compound  symmetry  case  functional  remark  result  measured
Cr3MoO6 (chromium molybdenum oxide)  R3  temperature: 300  Boltzmann equation in r²SCAN  without scattering by spins  average κL (r2SCAN, 300 K) 26.2 W m⁻¹ K⁻¹; lowest principal lattice thermal conductivity at 300 K from the phonon Boltzmann equation with r2SCAN force constants 24.04 W m⁻¹ K⁻¹; lattice thermal conductivity anisotropy ratio κ_max/κ_min at 300 K (BTE, r2SCAN) 1.27  -
NiAs-type magnesium selenide  -  temperature: 300  Boltzmann equation in r²SCAN  -  average κL (r2SCAN, 300 K) 4.9 W m⁻¹ K⁻¹; lowest principal lattice thermal conductivity at 300 K from the phonon Boltzmann equation with r2SCAN force constants 4.29 W m⁻¹ K⁻¹; lattice thermal conductivity anisotropy ratio κ_max/κ_min at 300 K (BTE, r2SCAN) 1.43; average phonon broadening relative to mode frequency at 300 K from the BTE with the r2SCAN functional 2.84 %; r2SCAN BTE coherent share of κ_lat at 300 K 3.42 %  -
FrNb3O8 (francium niobium oxide)  R-3c  temperature: 300  Boltzmann equation in r²SCAN  -  average κL (r2SCAN, 300 K) 1.39 W m⁻¹ K⁻¹; lowest principal lattice thermal conductivity at 300 K from the phonon Boltzmann equation with r2SCAN force constants 1.10 W m⁻¹ K⁻¹; lattice thermal conductivity anisotropy ratio κ_max/κ_min at 300 K (BTE, r2SCAN) 1.78; average phonon broadening relative to mode frequency at 300 K from the BTE with the r2SCAN functional 3.56 %; r2SCAN BTE coherent share of κ_lat at 300 K 19.22 %  -
BeGeN2  Pna21  temperature: 300  Boltzmann equation in r²SCAN  -  average κL (r2SCAN, 300 K) 68.0 W m⁻¹ K⁻¹; lowest principal lattice thermal conductivity at 300 K from the phonon Boltzmann equation with r2SCAN force constants 66.14 W m⁻¹ K⁻¹; lattice thermal conductivity anisotropy ratio κ_max/κ_min at 300 K (BTE, r2SCAN) 1.04; average phonon broadening relative to mode frequency at 300 K from the BTE with the r2SCAN functional 0.24 %; r2SCAN BTE coherent share of κ_lat at 300 K 0.21 %  -
Ca2BiTaO6 (calcium bismuth tantalum oxide)  P2_1  temperature: 300  Boltzmann equation in r²SCAN  -  average κL (r2SCAN, 300 K) 2.02 W m⁻¹ K⁻¹; lowest principal lattice thermal conductivity at 300 K from the phonon Boltzmann equation with r2SCAN force constants 1.86 W m⁻¹ K⁻¹; lattice thermal conductivity anisotropy ratio κ_max/κ_min at 300 K (BTE, r2SCAN) 1.18; r2SCAN average phonon linewidth-to-frequency ratio at 300 K 3.9 %; r2SCAN BTE coherent share of κ_lat at 300 K 25.40 %  -
K2ZnSn intermetallic  Cmcm  temperature: 300  Boltzmann equation in r²SCAN  -  average κL (r2SCAN, 300 K) 0.85 W m⁻¹ K⁻¹; lowest principal lattice thermal conductivity at 300 K from the phonon Boltzmann equation with r2SCAN force constants 0.77 W m⁻¹ K⁻¹; lattice thermal conductivity anisotropy ratio κ_max/κ_min at 300 K (BTE, r2SCAN) 1.26; average phonon broadening relative to mode frequency at 300 K from the BTE with the r2SCAN functional 3.70 %; r2SCAN BTE coherent share of κ_lat at 300 K 12.00 %  -
ZnCo3S4 (zinc cobalt sulfide)  I-42m  temperature: 300  Boltzmann equation in r²SCAN  without scattering by spins  average κL (r2SCAN, 300 K) 42.4 W m⁻¹ K⁻¹; lowest principal lattice thermal conductivity at 300 K from the phonon Boltzmann equation with r2SCAN force constants 40.80 W m⁻¹ K⁻¹; lattice thermal conductivity anisotropy ratio κ_max/κ_min at 300 K (BTE, r2SCAN) 1.06  -
monoclinic strontium orthosilicate  -  temperature: 300  Boltzmann equation in r²SCAN  -  average κL (r2SCAN, 300 K) 1.82 W m⁻¹ K⁻¹; lowest principal lattice thermal conductivity at 300 K from the phonon Boltzmann equation with r2SCAN force constants 1.49 W m⁻¹ K⁻¹; lattice thermal conductivity anisotropy ratio κ_max/κ_min at 300 K (BTE, r2SCAN) 1.54; r2SCAN average phonon linewidth-to-frequency ratio at 300 K 3.3 %; r2SCAN BTE coherent share of κ_lat at 300 K 24.00 %  -
aluminum tantalate (AlTaO4)  I4_1md  temperature: 300  Boltzmann equation in r²SCAN  -  average κL (r2SCAN, 300 K) 10.9 W m⁻¹ K⁻¹; lowest principal lattice thermal conductivity at 300 K from the phonon Boltzmann equation with r2SCAN force constants 10.62 W m⁻¹ K⁻¹; lattice thermal conductivity anisotropy ratio κ_max/κ_min at 300 K (BTE, r2SCAN) 1.04; average phonon broadening relative to mode frequency at 300 K from the BTE with the r2SCAN functional 1.88 %; r2SCAN BTE coherent share of κ_lat at 300 K 4.37 %  AlTaO4 (C2/m): thermal conductivity = 3.9 W/(m K) (polycrystal, 94.5% dense, 298 K, laser flash with DSC heat capacity)
MgNb6O16 (magnesium niobium oxide)  Cm  temperature: 300  Boltzmann equation in r²SCAN  -  average κL (r2SCAN, 300 K) 5.14 W m⁻¹ K⁻¹; lowest principal lattice thermal conductivity at 300 K from the phonon Boltzmann equation with r2SCAN force constants 4.15 W m⁻¹ K⁻¹; lattice thermal conductivity anisotropy ratio κ_max/κ_min at 300 K (BTE, r2SCAN) 1.48; r2SCAN average phonon linewidth-to-frequency ratio at 300 K 2.4 %; r2SCAN BTE coherent share of κ_lat at 300 K 17.30 %  -
sodium iodate (NaIO3)  R3c  temperature: 300  Boltzmann equation in r²SCAN  -  average κL (r2SCAN, 300 K) 1.19 W m⁻¹ K⁻¹; lowest principal lattice thermal conductivity at 300 K from the phonon Boltzmann equation with r2SCAN force constants 1.18 W m⁻¹ K⁻¹; lattice thermal conductivity anisotropy ratio κ_max/κ_min at 300 K (BTE, r2SCAN) 1.03; average phonon broadening relative to mode frequency at 300 K from the BTE with the r2SCAN functional 6.60 %; r2SCAN BTE coherent share of κ_lat at 300 K 23.00 %  -
ZnBeO2 (zinc beryllium oxide)  I-42d  temperature: 300  Boltzmann equation in r²SCAN  -  average κL (r2SCAN, 300 K) 26.6 W m⁻¹ K⁻¹; lowest principal lattice thermal conductivity at 300 K from the phonon Boltzmann equation with r2SCAN force constants 23.45 W m⁻¹ K⁻¹; lattice thermal conductivity anisotropy ratio κ_max/κ_min at 300 K (BTE, r2SCAN) 1.20; average phonon broadening relative to mode frequency at 300 K from the BTE with the r2SCAN functional 0.89 %; r2SCAN BTE coherent share of κ_lat at 300 K 1.14 %  -
PdPtS2 (palladium platinum sulfide)  Pmmm  temperature: 300  Boltzmann equation in r²SCAN  -  average κL (r2SCAN, 300 K) 51.0 W m⁻¹ K⁻¹; lowest principal lattice thermal conductivity at 300 K from the phonon Boltzmann equation with r2SCAN force constants 41.31 W m⁻¹ K⁻¹; lattice thermal conductivity anisotropy ratio κ_max/κ_min at 300 K (BTE, r2SCAN) 1.64; average phonon broadening relative to mode frequency at 300 K from the BTE with the r2SCAN functional 0.29 %; r2SCAN BTE coherent share of κ_lat at 300 K 0.10 %  -
Al2Rh4O9 (aluminum rhodium oxide)  P321  temperature: 300  Boltzmann equation in r²SCAN  -  average κL (r2SCAN, 300 K) 19.3 W m⁻¹ K⁻¹; lowest principal lattice thermal conductivity at 300 K from the phonon Boltzmann equation with r2SCAN force constants 17.52 W m⁻¹ K⁻¹; lattice thermal conductivity anisotropy ratio κ_max/κ_min at 300 K (BTE, r2SCAN) 1.15; average phonon broadening relative to mode frequency at 300 K from the BTE with the r2SCAN functional 0.70 %; r2SCAN BTE coherent share of κ_lat at 300 K 2.51 %  -
Li2MgSiO4  I-4  temperature: 300  Boltzmann equation in r²SCAN  -  average κL (r2SCAN, 300 K) 17.4 W m⁻¹ K⁻¹; lowest principal lattice thermal conductivity at 300 K from the phonon Boltzmann equation with r2SCAN force constants 15.17 W m⁻¹ K⁻¹; lattice thermal conductivity anisotropy ratio κ_max/κ_min at 300 K (BTE, r2SCAN) 1.44; average phonon broadening relative to mode frequency at 300 K from the BTE with the r2SCAN functional 1.04 %; r2SCAN BTE coherent share of κ_lat at 300 K 1.78 %  -
Sc2Sn3TeO12  Cmm2  temperature: 300  Boltzmann equation in r²SCAN  -  average κL (r2SCAN, 300 K) 20.1 W m⁻¹ K⁻¹; lowest principal lattice thermal conductivity at 300 K from the phonon Boltzmann equation with r2SCAN force constants 18.01 W m⁻¹ K⁻¹; lattice thermal conductivity anisotropy ratio κ_max/κ_min at 300 K (BTE, r2SCAN) 1.19; average phonon broadening relative to mode frequency at 300 K from the BTE with the r2SCAN functional 1.03 %; r2SCAN BTE coherent share of κ_lat at 300 K 1.88 %  -